Simulation summary

Compound, Symmetry, System, Theory, Remark, Calculated Eg (direct) [eV], measured
trigonal Mg3CdZn2Te6, "P3m1, no. 156", -, PBEsol+D3(BJ), -, 1.067, -
monoclinic SnGe2O6, "C2, no. 5", -1% biaxial strain in the (010) plane, PBE0@PBE, -, 5.107, -
In2Al2AsSb3, Pmm2, "+1.6% biaxial strain in the (100) plane, other dimensions held", PBE, doubtful: the gap is so narrow that the bands may be crossed or inverted, 0.102, -
RbAlSiO4, P63, -, HSE06@PBE, -, 6.453, -
tetragonal LaAlO3, "I4/mcm, no. 140", at 16 GPa, PBEsol, -, 3.557, "LaAlO3 (R-3c) at ambient pressure: band gap 5.6 eV (single crystal, optical measurement)"
rhombohedral Pb2ZrTiO6, "R3m, no. 160", -, r²SCAN0, -, 5.362, -
hexagonal GaS, "P63mc, no. 186", +3.38% shear strain between [1-100] and [11-20], HSE06@PBE, -, 2.494, "unstrained GaS (P63/mmc): smallest direct gap 2.79 eV (powder, diffuse reflectance)"
cubic NaLaTi2O6, "Fm-3m, no. 225", at 12 GPa, HSE06, -, 3.364, -
tetragonal ordered Hf0.5Ti0.5O2, "P-4m2, no. 115", -, PBEsol+U, -, 2.752, -
SnSe2, -, "ultrathin sheet, +1.2% biaxial strain in its plane", HSE06@PBE, -, 1.737, -
pyrochlore In2Ge2O7, -, -, PBE0@PBE, -, 3.783, In2Ge2O7 (C2/m): band gap 4.43 eV
orthorhombic Hf3SiO8, "Pmm2, no. 25", on the lattice of Hf3TiO8, LDA, -, 2.353, -
GaSe, -, "ultrathin sheet, +1% biaxial strain in its plane", r²SCAN, -, 2.308, -
hexagonal Ga3V3N8, "P-6, no. 174", -1.5% uniaxial strain along [0001], PBEsol, doubtful: the gap is so narrow that the bands may be crossed or inverted, 0.725, -
Cd3Zn3S5Se, Cm, +1% biaxial strain in the (001) plane, PBEsol, -, 1.206, -
rhombohedral Zn2SnGeO6, "R3, no. 146", -, HSE06@PBE, -, 2.944, -
cubic TiO2, "Fm-3m, no. 225", on the lattice of ZrO2, LDA, -, 1.368, "unstrained TiO2 (anatase, I41/amd): smallest direct gap 3.98 eV (experiment quoted from earlier work)"
monoclinic ordered Ge0.25Si0.75O2, "C2/m, no. 12", -, HSE06@PBE, -, 5.943, -
BSb, -, ultrathin sheet, LAK, -, 0.294, -
orthorhombic ScTaO4, "Cmmm, no. 65", -, GW (G₀W₀@PBEsol), -, 4.071, -
rhombohedral YGaO3, "R-3c, no. 167", -, HSE06@PBE, -, 5.274, -
trigonal HfZrS2Se2, "P3m1, no. 156", +2.4% biaxial strain in the (0001) plane, LDA, -, 0.955, -
rhombohedral Al5NP2As2, "R3m, no. 160", on the lattice of Ga5NP2As2, r²SCAN+rVV10, -, 0.403, -
trigonal CsTlI2, "P-3m1, no. 164", -, PBE, -, 3.026, -